First-principles data

We ran r2SCAN on a neutral Ba vacancy (14-fold site) in Ba2ZrTiN4 in P4mm (32-atom cell) (remark: doubtful: the moment doesn't fit the electron count, so bands are partly filled on this k-mesh) and found that its calculated largest energy gap near the Fermi level is 1.031 eV and its calculated gap between the highest occupied and lowest unoccupied levels is 0.000 eV.

When Zn substituting for Ga (site 2 of 2) in In2Ga2S3Se3 in R3 (12.5% Zn) is calculated with HSE06, the calculated largest energy gap near the Fermi level is 0.389 eV and the calculated gap between the highest occupied and lowest unoccupied levels is 0.000 eV.

When a neutral Th self-interstitial (Th_{i}) in monoclinic Ba2ThCu2Se5 in C2/m, monoclinic (30-atom simulation cell) is calculated with HSE06, the calculated largest energy gap near the Fermi level is 1.033 eV and the calculated gap between the highest occupied and lowest unoccupied levels is 0.546 eV.

We ran r2SCAN+SOC on Ge substituting for Ta in GdTaO4 in P2/c (1 in 4) and found that its calculated largest energy gap near the Fermi level is 4.117 eV and its calculated gap between the highest occupied and lowest unoccupied levels is 0.000 eV.

We ran HSE06 on a Si substitutional on As (Si_{As}) in trigonal RaCd2As2 in P-3m1, trigonal (dopant: Si, 16.7%) and found that its calculated largest energy gap near the Fermi level is 0.487 eV and its calculated gap between the highest occupied and lowest unoccupied levels is 0.000 eV.

In experiments on LaZnAsO (P4/nmm), the band gap is 1.5 eV (tetragonal ZrCuSiAs-type, quoted from earlier work). We ran HSE06 on ZrCuSiAs-type LaZnAsO and found that its calculated largest energy gap near the Fermi level is 1.348 eV and its calculated gap between the highest occupied and lowest unoccupied levels is 1.348 eV.

As measured, undoped SrBi2O6 (P-31m) has an optical gap of 1.93 eV (diffuse reflectance). When a neutral missing Bi atom (v_{Bi}) in trigonal SrBi2O6 in P-31m, trigonal (27-atom simulation cell) is calculated with WC, the calculated largest energy gap near the Fermi level is 0.403 eV and the calculated gap between the highest occupied and lowest unoccupied levels is 0.403 eV.

We ran HSE06 on cubic Ba4PbSn3O12 in Im-3m, cubic (remark: doubtful) and found that its calculated largest energy gap near the Fermi level is 1.587 eV.

When Cs substituting for Rb in Rb2SeF4Br2 in I4/mmm (1 in 8) is calculated with HSE06, the calculated largest energy gap near the Fermi level is 2.823 eV and the calculated gap between the highest occupied and lowest unoccupied levels is 2.823 eV.

When a Hg substitutional on In (Hg_{In}) (site 3 of 3) in monoclinic ordered In0.75Ga0.25Se in Cm, monoclinic (1-in-12 replacement) is calculated with r2SCAN+D3(BJ), the calculated largest energy gap near the Fermi level is 0.690 eV and the calculated gap between the highest occupied and lowest unoccupied levels is 0.000 eV.

When orthorhombic Cs2TiSb2 in Ibam, orthorhombic is calculated with TM, the calculated largest energy gap near the Fermi level is 0.251 eV and the calculated gap between the highest occupied and lowest unoccupied levels is 0.251 eV.

When Au substituting for Ag in AgAs2 in P21/c (1 in 8) is calculated with HSE06, the calculated largest energy gap near the Fermi level is 0.842 eV and the calculated gap between the highest occupied and lowest unoccupied levels is 0.842 eV.

We ran HSE06 on orthorhombic SrCu2GeSe4 in Ama2, orthorhombic and found that its calculated largest energy gap near the Fermi level is 1.814 eV and its calculated gap between the highest occupied and lowest unoccupied levels is 1.814 eV.

In experiments on undoped BiCrO3 (monoclinic distorted perovskite, C2/c), the band gap is 1.4 eV (powder, soft X-ray emission and absorption). We ran PBEsol on a Si substitutional on Bi (Si_{Bi}) in orthorhombic bismuth chromite in Pnma, orthorhombic (1-in-8 replacement) (remark: not the ground state) and found that its calculated largest energy gap near the Fermi level is 0.219 eV and its calculated gap between the highest occupied and lowest unoccupied levels is 0.219 eV.

In the lab, TeO3 (R-3c) shows a band gap of 3.25 eV (VF3-type rhombohedral (phase I, beta-TeO3), powder). When TeO3 in R-3c is calculated with optB88-vdW, the calculated largest energy gap near the Fermi level is 1.465 eV and the calculated gap between the highest occupied and lowest unoccupied levels is 1.465 eV.

We ran HSE06 on a Hg substitutional on Zn (Hg_{Zn}) (site 1 of 2) in rhombohedral CdZn2S3 in R3m, rhombohedral (1-in-8 replacement) and found that its calculated largest energy gap near the Fermi level is 2.411 eV and its calculated gap between the highest occupied and lowest unoccupied levels is 2.411 eV.

When a neutral missing Cl atom (v_{Cl}) in tetragonal cesium tetrachloroplatinate in P4/mmm, tetragonal (28-atom simulation cell) is calculated with MS-B86bl, the calculated largest energy gap near the Fermi level is 1.171 eV and the calculated gap between the highest occupied and lowest unoccupied levels is 1.171 eV.

When IrTe6Br3 in R-3c is calculated with DD-r2SCANH, the calculated largest energy gap near the Fermi level is 1.713 eV and the calculated gap between the highest occupied and lowest unoccupied levels is 1.713 eV.

When I (Cmce) is measured, the band gap is 1.25 eV. When monoclinic iodine in C2, monoclinic is calculated with HSE06+D3(BJ), the calculated largest energy gap near the Fermi level is 1.643 eV and the calculated gap between the highest occupied and lowest unoccupied levels is 1.643 eV.

When NdB3O6 in C2/c is calculated with HISS, the calculated largest energy gap near the Fermi level is 7.010 eV, the calculated gap between the highest occupied and lowest unoccupied levels is 7.010 eV and the largest local spin magnetic moment μ_spin is 2.903 μ_B.

We ran HSE06 on C substituting for N in Ga5NPAs3 in Imm2 (1 in 5) and found that its calculated largest energy gap near the Fermi level is 0.851 eV and its calculated gap between the highest occupied and lowest unoccupied levels is 0.000 eV.

When undoped SiC (6H, P63mc) is measured, the band gap is 3.0 eV (indirect). We ran vdW-DF-cx on an Ir substitutional on Si (Ir_{Si}) (site 5 of 5) in trigonal silicon carbide in P3m1, trigonal (1-in-20 replacement) (remark: doubtful) and found that its calculated largest energy gap near the Fermi level is 0.508 eV.

When orthorhombic ZrSnS4 in Pmn2_1, orthorhombic is calculated with SCAN+rVV10, the calculated largest energy gap near the Fermi level is 0.399 eV and the calculated gap between the highest occupied and lowest unoccupied levels is 0.399 eV.

We ran OFR2 on N substituting for O (4-fold site) in RbFeS2O8 in P-3 (1 in 24) (remark: not the ground state) and found that its calculated largest energy gap near the Fermi level is 0.787 eV and its calculated gap between the highest occupied and lowest unoccupied levels is 0.000 eV.

When a neutral Ge-on-Si antisite defect (Ge_{Si}) (site 6 of 9) in triclinic Sn2GeSi9 in P1, triclinic (24-atom simulation cell) is calculated with HSE06, the calculated largest energy gap near the Fermi level is 0.769 eV and the calculated gap between the highest occupied and lowest unoccupied levels is 0.769 eV.

In experiments on undoped InTe (tetragonal TlSe-type, I4/mcm), the band gap is 0.4 eV (77 K, scanning tunnelling spectroscopy). When a Sb substitutional on In (Sb_{In}) (4-fold site) in tetragonal indium monotelluride in I4/mcm, tetragonal (1-in-16 replacement) is calculated with PBE0 (remark: doubtful), the calculated largest energy gap near the Fermi level is 0.814 eV and the calculated gap between the highest occupied and lowest unoccupied levels is 0.814 eV.

We ran PBEsol+D3 on a Ge substitutional on Ga (Ge_{Ga}) (site 4 of 7) in trigonal ordered Ga0.875Al0.125Se0.875S0.125 in P3m1, trigonal (1-in-21 replacement) (remark: doubtful) and found that its calculated largest energy gap near the Fermi level is 0.408 eV.

In the lab, undoped ZnAs2 (P21/c) shows a band gap of 0.9 eV (298 K). When a neutral missing Zn atom (v_{Zn}) in tetragonal zinc diarsenide in I4_122, tetragonal (24-atom simulation cell) is calculated with HSE06, the calculated largest energy gap near the Fermi level is 1.110 eV and the calculated gap between the highest occupied and lowest unoccupied levels is 0.000 eV.

We ran HLE17 on a Mo substitutional on Cu (Mo_{Cu}) in cubic copper(I) tetracyanoborate in P-43m, cubic (1-in-4 replacement) and found that its calculated largest energy gap near the Fermi level is 1.204 eV.

We ran PBEsol on an O substitutional on F (O_{F}) (site 3 of 4) in monoclinic NaVF4 in P2_1/c, monoclinic (1-in-32 replacement) (remark: doubtful) and found that its calculated largest energy gap near the Fermi level is 0.512 eV.

We ran DSH on a neutral missing F atom (v_{F}) in triclinic AgNiSO4F in P-1, triclinic (32-atom simulation cell) and found that its calculated largest energy gap near the Fermi level is 2.577 eV, its calculated gap between the highest occupied and lowest unoccupied levels is 2.027 eV, its M_tot per cell is 1 μ_B and its largest local spin magnetic moment μ_spin is 1.943 μ_B.

When monoclinic CsAuTe2Se in C2/c, monoclinic is calculated with SCAN, the calculated largest energy gap near the Fermi level is 0.856 eV and the calculated gap between the highest occupied and lowest unoccupied levels is 0.856 eV.